Computed values

With vdW-DF-cx, we obtain for BiPtLaO6 (space group P312) an average volume per atom of 14.8 Å³/atom.
With PET-OMAD-S (machine-learned potential), we obtain for TiScBa2O6 (space group Fm-3m) an average volume per atom of 13.4 Å³/atom.
Calculations on InZrSc2 (space group P4/mmm) (+1% biaxial strain parallel to (001)) with DFT-PBEsol yield an average volume per atom of 22.4 Å³/atom.
Calculations on VIrRh2 (space group P4/mmm) with DFT-PBEsol yield an average volume per atom of 13.4 Å³/atom.
Calculations on ordered Hg0.25Zn0.75S (space group Cm) (under an applied pressure of 1.5 GPa) with DFT (LDA) yield an average volume per atom of 19.9 Å³/atom.
Calculations on La2Mg3Ba (space group P4/mmm) (uniaxial strain ∥ [110]: -4.5%) with DFT-PBEsol yield an average volume per atom of 31.8 Å³/atom.
Calculations on Nb10MnRe (space group I4/mmm) with DFT (r2SCAN) yield an average volume per atom of 17.1 Å³/atom.
With SevenNet-0 (machine-learned potential), we obtain for HfPdAgAl (space group F-43m) (at 20 GPa) an average volume per atom of 15.6 Å³/atom.
With optB88-vdW, we obtain for Sb2S (space group P4/nmm) an average volume per atom of 26.6 Å³/atom.
With DFT-PBEsol, we obtain for Ag2Sc2S3Se (space group C2) an average volume per atom of 24.0 Å³/atom.
Calculations on GaZn2LiS4 (space group I-42m) (under an applied pressure of 15 GPa) with r²SCAN+D4 yield an average volume per atom of 16.5 Å³/atom.
With HSE12, we obtain for delafossite AlAgO2 (space group R-3m) (under an applied pressure of 6 GPa) an average volume per atom of 10.6 Å³/atom. In the lab, AlAgO2 (P63/mmc) at ambient pressure shows a volume of 11.09 Å³/atom (diffraction).
Calculations on GaAl2Ag3Se6 (space group C2) with r²SCAN0 yield an average volume per atom of 24.5 Å³/atom.
With DFT-PBEsol, we obtain for NaHf2N3 (space group P-3m1) an average volume per atom of 12.5 Å³/atom.
With TM, we obtain for MgCaSeS (space group Amm2) an average volume per atom of 23.5 Å³/atom.
Calculations on Ag4Nb (space group I4/m) (-1% biaxial strain parallel to (001)) with DFT-PBEsol yield an average volume per atom of 16.6 Å³/atom.